Calculated properties

Experiment gives SrTiO3 (perovskite, cubic, Pm-3m) a bulk modulus of 174.1 GPa (298 K, adiabatic, from single-crystal elastic constants, ultrasonic pulse).
Q: What does PBEsol give for SrTiO<sub>3</sub> (strontium titanium oxide) [P2<sub>1</sub>/m]?
A: The bulk modulus B<sub>0</sub> is 79 GPa.

Task: estimate the HSE06+D3(BJ) result for ZrSn2S2Se4 [P3m1].
Answer: bulk modulus B<sub>0</sub> 42 GPa

Task: estimate the r2SCAN result for Lu<sub>3</sub>SeP<sub>2</sub> [Immm].
Answer: bulk modulus B<sub>0</sub> 95 GPa

Q: What does PBEsol give for MoAl<sub>2</sub>Cu intermetallic [Pmmm]?
A: The bulk modulus B<sub>0</sub> is 155 GPa.

Task: estimate the PET-OMat-S+D3(BJ) (machine-learned potential) result for SrCa2Se3 [P-3m1].
Answer: bulk modulus B<sub>0</sub> 49 GPa

Task: estimate the LDA result for LaPtSb [F-43m].
Answer: bulk modulus B<sub>0</sub> 102 GPa

Q: What does PET-MAD-S 1.6 (machine-learned potential) give for Mg2Cd2ZnS5 [I-4m2]?
A: The bulk modulus B<sub>0</sub> is 62 GPa.

Q: What does PET-OMAD-S (machine-learned potential) give for Pt<sub>2</sub>RhAuZn<sub>2</sub> intermetallic [I4/mmm]?
A: The bulk modulus B<sub>0</sub> is 195 GPa.

Q: What does EAM (force field) give for PdAuAg intermetallic [I4mm]?
A: The bulk modulus B<sub>0</sub> is 148 GPa.

Task: estimate the PBEsol result for Ta2NbMo3C3 [P3m1].
Answer: bulk modulus B<sub>0</sub> 272 GPa

Q: What does MACE-MPA-0+D3(BJ) (machine-learned potential) give for BeCd<sub>2</sub>O<sub>3</sub> (beryllium cadmium oxide) [Imm2]?
A: The bulk modulus B<sub>0</sub> is 124 GPa.

In the lab, BeS (F-43m) shows a bulk modulus of 105 GPa.
Q: What does r2SCAN give for B3 BeS?
A: The bulk modulus B<sub>0</sub> is 97 GPa.